Calculated properties

At the MACE-MPA-0 (machine-learned potential) level, the platinum indium telluride Pt$_{8}$In$_{2}$Te (P4/mmm) shows a mean atomic volume of 17.5 Å3/atom.
According to PBE+D3(BJ), GeMgN$_{2}$ (P3m1) has a calculated minimum vertical band gap of 0.163 eV. Experimentally, GeMgN2 (Pna21) has a band gap of 4.28 eV (film, optical transmittance).
According to PBE, Nowotny–Juza AsLiZn has an incompressibility of 54 GPa.
At the SevenNet-l3i5 (machine-learned potential) level, N$_{2}$OZr$_{2}$ (I4/mmm) shows a Debye temperature Θ$_{D}$ from the average sound velocity of 356.0 K.